Computed values

Q: What does PBE0 give for monoclinic NaICl₂ (space group C2/c, monoclinic)?
A: The computed Eg is 3.51 eV.

Task: estimate the optPBE-vdW result for orthorhombic TaAl₂ (space group Pmmn, orthorhombic).
Answer: computed Eg 0.00 eV

Q: What does B1WC give for rhombohedral ordered Mg₀.₂Zn₀.₈S (space group R3m, rhombohedral)?
A: The computed Eg is 3.30 eV.

Task: estimate the HSE06 result for orthorhombic MoP₂ (space group Cmc2₁, orthorhombic) (sheared by +2.25% between the [001] and [010] axes).
Answer: computed Eg 0.00 eV
As measured, unstrained MoP2 (orthorhombic Cmc21) has a band gap of 0 eV (metallic, no gap).